Crystal & Space group & Case & Method & Remark & Result & expt. \\
\hline
ordered Sn$_{0.5}$Si$_{0.5}$C & Pmm2, No. 25 & - & rSCAN & doubtful: it includes the strain energy of another functional's geometry & energy of formation 0.77 eV/atom & - \\
NbWO$_4$ & P$\bar{6}$m2, No. 187 & biaxially strained by +1% in the (0001) plane & PBE+D3(BJ) & - & lattice constant a 2.920 Å; lattice constant c 9.815 Å; density 7.804 g/cm³; mean distance to the nearest neighbour 2.068 Å; shortest distance from W to its first shell of neighbours 2.071 Å; longest distance from W to its first shell of neighbours 2.071 Å & - \\
CaAl$_2$SnO$_6$ & R32, No. 155 & under 5 GPa pressure & PBE0@PBE & - & calculated band gap 3.48 eV & - \\
TiTaVSi$_6$ & P2, No. 3 & - & MACE-MPA-0 (machine-learned potential) & - & energy of formation -0.50 eV/atom & - \\
Nd$_2$Ir$_2$O$_7$ & Fd$\bar{3}$m, No. 227 & biaxially strained by +3% in the (001) plane & SevenNet-l3i5 (machine-learned potential) & - & volume 13.4 Å³/atom & - \\
SnWS4 & P2/m & at 2 GPa & DFT-LDA & - & volume 18.9 Å³/atom & - \\
cubic RbPbBr$_3$ & Pm$\bar{3}$m, No. 221 & under 6 GPa pressure & SCAN & - & volume 34.3 Å³/atom & - \\
AgBiNCl & R3m, No. 160 & under 1 GPa pressure & r2SCAN meta-GGA & - & calculated band gap 0.98 eV & - \\
rock-salt ScN & - & - & RPBE+SOC & - & volume 11.7 Å³/atom & volume = 10.94 Å³/atom (diffraction) \\
ZnSiN$_2$ & R3m, No. 160 & - & TASK & - & hole mass (harmonic mean over directions) 0.866 m_e & - \\
WMo3 & P2/m & +2.4% uniaxial strain along [001] & DFT (PBEsol) & - & volume 15.6 Å³/atom & - \\
Cs$_3$ZnBr$_5$ & I4/mcm, No. 140 & biaxially strained by -4.5% in the (001) plane, cell otherwise fixed & DFT-LDA & doubtful & hole mass (harmonic mean over directions) 1.855 m_e & - \\
ordered NaMg$_{0.5}$Zn$_{0.5}$As & P$\bar{4}$m2, No. 115 & biaxially strained by +2% in the (001) plane, cell otherwise fixed & DFT-LDA & - & lowest optical phonon at the zone centre (negative if imaginary) 96.75 cm⁻¹ & - \\
AgCl6Cs2In double perovskite & Fm-3m & - & PET-MAD-S 1.6+D3(BJ) (machine-learned potential) & - & volume 28.6 Å³/atom & volume = 28.68 Å³/atom (213 K, diffraction) \\
HfCoGa & P-62m & -1.5% biaxial strain in the (10-10) plane & optB88-vdW & - & density of states within about 0.2 eV of the Fermi level 0.704 states/eV per atom; energy relative to the unstrained cell 5.811 meV/atom; mean in-plane stress, positive in tension -4.109 GPa & - \\
D022 NbPd$_3$ & - & - & r2SCAN meta-GGA & - & volume 15.3 Å³/atom & volume = 14.90 Å³/atom (diffraction) \\
ZrSSe & - & free-standing 2D crystal & HSE03 & - & calculated band gap 1.38 eV & - \\
orthorhombic antiperovskite Ca$_3$NAs & - & - & DFT (PBEsol) & - & energy of formation -1.17 eV/atom & - \\
LiAuSe & P6$_3$/mmc, No. 194 & - & PET-MAD-S 1.6 (machine-learned potential) & - & volume 20.3 Å³/atom & - \\
β-NiAl & - & biaxially strained by +0.8% in the (111) plane & DFT (PBE) & - & lowest optical phonon at the zone centre (negative if imaginary) 283.6 cm⁻¹ & - \\
WAs$_2$ & C2/m, No. 12 & - & r²SCAN+rVV10 & - & calculated band gap 0.00 eV & - \\
ordered Hf$_{0.5}$Zr$_{0.5}$SeTe$_{0.75}$S$_{0.25}$ & - & free-standing 2D crystal, ε = +2% along the shortest lattice translation, zero transverse strain & HSE06 hybrid DFT & doubtful: the step to a band edge, which was taken from another method's bands, may not hold here & calculated smallest direct gap 0.291 eV & - \\
Sr$_2$TiRuO$_6$ & I4/m, No. 87 & uniaxial strain ε = +3% along [001] & DFT (PBE) & - & net moment 0.20 μB/atom & - \\
ordered Mg$_{0.5}$Zn$_{0.5}$O & P3m1, No. 156 & biaxially strained by -1.5% in the (0001) plane & rigid-ion Morse (force field) & - & energy relative to the unstrained cell 2.735 meV/atom; mean in-plane stress, positive in tension -2.578 GPa & - \\